r2SCAN run on AlVO₄ (Cmcm) finished: V/N = 11 A^3/atom
r2SCAN run on CaO2 (C2/c) finished: V/N = 13 A^3/atom
r2SCAN+U run on SrNiRuO6 (C2) finished: V/N = 13 A^3/atom
r2SCAN run on Ag2B2Se3S (C2) finished: V/N = 18 A^3/atom
r2SCAN+rVV10 run on SrBr2 (Pnma) finished: V/N = 34 A^3/atom [experiment: volume 37.65 Å³/atom (diffraction)]
r2SCAN+U run on CaNi₇O₁₂ (Im3̄) finished: V/N = 9 A^3/atom
r2SCAN run on BaSn₂O₃ (C2/c) finished: V/N = 21 A^3/atom
r2SCAN run on Mg₂SeS (P4̄m2) finished: V/N = 24 A^3/atom
r2SCAN+rVV10 run on Bi₄InSe₇ (P3̄m1) finished: V/N = 28 A^3/atom
r2SCAN run on Li₂SrGeS₄ (I4̄2m) finished: V/N = 21 A^3/atom [experiment: volume 20.73 Å³/atom (293 K, diffraction)]
r2SCAN run on HfTeO₅ (C2/c) finished: V/N = 12 A^3/atom
r2SCAN run on Cu₂CdSiSeS₃ (Cm) finished: V/N = 20 A^3/atom
r2SCAN+U run on BaCoTeO₆ (C2) finished: V/N = 14 A^3/atom
r2SCAN run on K₂ZrF₆ (C2/c) finished: V/N = 14 A^3/atom [experiment: volume 14.49 Å³/atom (295 K, diffraction)]
r2SCAN run on Y₆N₅ (C2/m) finished: V/N = 16 A^3/atom
r2SCAN run on Zn₇P₁₀ (Fdd2) finished: V/N = 18 A^3/atom
r2SCAN+U run on MnSbO₄ (Cmmm) finished: V/N = 11 A^3/atom
r2SCAN run on Al₂Si₂O₇ (C2/c) finished: V/N = 11 A^3/atom
r2SCAN+U run on Mg₂MnF₆ (P3̄1m) finished: V/N = 11 A^3/atom
r2SCAN+rVV10 run on Bi₃AsSe₃ (P2₁/m) finished: V/N = 30 A^3/atom
r2SCAN+U run on BaCr(PO4)2 (C2/m) finished: V/N = 13 A^3/atom
r2SCAN+U run on Ruddlesden-Popper K₃Mn₂F₇ finished: V/N = 16 A^3/atom
r2SCAN run on Ga₂Se₂S (Cc) finished: V/N = 24 A^3/atom
r2SCAN run on ScInO₃ (Pnma) finished: V/N = 12 A^3/atom